Computed values

We ran PBE on WC-type tantalum(IV) carbide (P-6m2) and found that its volume is 11.5 Å³/atom. In the lab, TaC (Fm-3m) shows a volume of 11.04 Å³/atom (diffraction). We ran SevenNet-0 (machine-learned potential) on Co<sub>2</sub>MoHfSi<sub>2</sub> (Pmc2<sub>1</sub>) and found that its shear modulus (Hill average) is 58.04 GPa and its Young's modulus (Hill average) is 160.2 GPa. We ran PBE on AlAg<sub>2</sub>Co<sub>2</sub>Sb (P3m1) (remark: doubtful) and found that its density of states within about 0.2 eV of the Fermi level is 0.804 states/eV per atom. When YGaAlN3 (P3m1) is calculated with PET-OMAD-S+D3(BJ) (machine-learned potential), the volume is 12.9 Å³/atom. When CuLiO (Cmcm) is calculated with SevenNet-0 (machine-learned potential), the energy of formation is -1.12 eV/atom. Measurements on CuLiO (I4/mmm) find a formation enthalpy of -391.9 kJ/mol (powder, 298 K, oxide melt drop solution calorimetry). We ran PBE+U on Fe2Te3O9 (P63/m) and found that its volume is 16.3 Å³/atom. When Zr<sub>3</sub>HfS<sub>8</sub> (I-42m) is calculated with PBE, the lattice constant a is 6.243 Å, the lattice constant c is 12.88 Å, the density is 4.690 g/cm³, the mean distance to the nearest neighbour is 2.517 Å, the shortest distance from S to its first shell of neighbours is 2.450 Å and the longest distance from S to its first shell of neighbours is 2.741 Å. We ran PBE on ScSnSe2I (I-4m2) (+3% uniaxial strain along [001]) and found that its mean transverse strain is -0.840 %. We ran SevenNet-0+D3(BJ) (machine-learned potential) on Lu4Ti3O12 (R-3) (-1% biaxial strain in the (0001) plane) and found that its volume is 10.9 Å³/atom. When CdB2HfO6 (R-3) (at 3 GPa) is calculated with PBEsol, the lattice constant a is 4.886 Å, the lattice constant c is 15.39 Å, the density is 6.397 g/cm³, the mean distance to the nearest neighbour is 1.539 Å, the shortest distance from O to its first shell of neighbours is 1.377 Å and the longest distance from O to its first shell of neighbours is 1.377 Å. When Ba2PbSnO6 (Fm-3m) is calculated with r2SCAN (remark: doubtful), the longitudinal speed of sound in a polycrystal is 5.533 km/s, the transverse speed of sound in a polycrystal is 3.300 km/s and the elastic Debye temperature is 441.6 K. We ran PBEsol on CdYTlN<sub>2</sub> (Pmm2) and found that its density of states within about 0.2 eV of the Fermi level is 0.045 states/eV per atom. We ran PET-OMat-S+D3(BJ) (machine-learned potential) on o-lithium manganese dioxide ((010)-plane biaxial strain: +1%) and found that its energy relative to the unstrained cell is 1.570 meV/atom and its mean in-plane stress, positive in tension is 2.582 GPa. We ran PBE on Al<sub>6</sub>Fe<sub>9</sub>NdDy<sub>2</sub> (P6/mmm) and found that its volume is 15.6 Å³/atom. We ran HSE06@PBE on Al<sub>2</sub>Ga<sub>3</sub>InN<sub>6</sub> (P3m1) and found that its theoretical smallest direct gap is 1.975 eV. When a sheet of MoTiSe3Te is calculated with PBE, the density of states within about 0.2 eV of the Fermi level is 0.516 states/eV per atom. When AlIn<sub>2</sub>P<sub>2</sub>As (P3m1) is calculated with PW91, the theoretical band gap is 0.46 eV. When Co<sub>5</sub>Ir<sub>5</sub>Ru<sub>2</sub> (P3m1) (+3% (10-10) biaxial strain, out-of-plane dimension fixed) is calculated with PET-OMat-S (machine-learned potential), the energy relative to the unstrained cell is 38.22 meV/atom and the mean in-plane stress, positive in tension is 14.53 GPa. When platinum (Fm-3m) is calculated with PBE, the elastic constant C44 is 74.02 GPa, the Poisson's ratio (Hill average) is 0.386, the longitudinal speed of sound in a polycrystal is 4.014 km/s, the transverse speed of sound in a polycrystal is 1.730 km/s and the elastic Debye temperature is 232.4 K. In experiments on it, the C44 is 76.5 GPa (fcc), the Poisson's ratio is 0.397, the longitudinal speed of sound is 3.96 km/s (298 K), the transverse speed of sound is 1.67 km/s (298 K) and the Debye temperature is 240 K (compiled low-temperature limit). We ran SevenNet-l3i5 (machine-learned potential) on HfTiVN3 (P3m1) (-0.8% biaxial strain in the (11-20) plane) and found that its energy relative to the unstrained cell is 1.279 meV/atom and its mean in-plane stress, positive in tension is -2.667 GPa. We ran HSE06@PBE on MgZnO2 (P3m1) (-2.4% biaxial strain in the (0001) plane) and found that its theoretical smallest direct gap is 3.106 eV. Measurements on MgZnO2 (alloy, P63mc) find a band gap of 4.5 eV (film). We ran PET-MAD-S 1.6 (machine-learned potential) on Al<sub>2</sub>GaInO<sub>6</sub> (Cm) ((001)-plane biaxial strain: -1%) and found that its volume is 10.2 Å³/atom. When Al<sub>2</sub>TeSe (R3m) is calculated with LDA (remark: doubtful), the mean electron mass is 0.37 m_e. We ran PBE on Al<sub>5</sub>CoMoTi (P4/mmm) (+1% [100] uniaxial strain) and found that its lattice constant c is 8.378 Å, its density is 4.762 g/cm³, its mean distance to the nearest neighbour is 2.651 Å, its shortest distance from Mo to its first shell of neighbours is 2.651 Å, its longest distance from Mo to its first shell of neighbours is 2.872 Å and its mean transverse strain is -0.405 %. We ran r2SCAN on NaSiVO5 (#15) and found that its largest spin moment on one atom is 0.000 μB. When MnFeCoNi5 (Pmm2) (+1.2% biaxial strain in the (001) plane) is calculated with PBE, the net moment is 1.31 μB/atom. When TiSiCSn (P3m1) is calculated with PBE, the volume is 18.0 Å³/atom. We ran PBE+U on Nb<sub>2</sub>SnNiO<sub>8</sub> (C2/m) and found that its mean electron mass is 1.72 m_e. We ran PBEsol on wurtzite aluminium nitride (P6<sub>3</sub>mc) and found that its shear modulus (Hill average) is 119.8 GPa, its Young's modulus (Hill average) is 300.0 GPa, its elastic constant C11 is 381.3 GPa, its elastic constant C12 is 137.7 GPa and its elastic constant C13 is 107.4 GPa. When it is measured, the shear modulus is 131 GPa (ceramic, average over several tests, plate impact tests), the Young's modulus is 350 GPa (typical value), the C11 is 410 GPa (wurtzite, 300 K), the C12 is 149 GPa and the C13 is 99 GPa. When SnSiO<sub>4</sub> (F-43m) (under 5 GPa pressure) is calculated with r2SCAN, the lowest optical phonon at the zone centre (negative if imaginary) is -167.0 cm⁻¹. When CuMgN (F-43m) is calculated with PBE, the lattice constant a is 5.160 Å, the density is 4.925 g/cm³ and the mean distance to the nearest neighbour is 2.234 Å. When PdCs<sub>2</sub>I<sub>6</sub> (I4/mmm) is calculated with PBEsol, the theoretical band gap is 0.20 eV.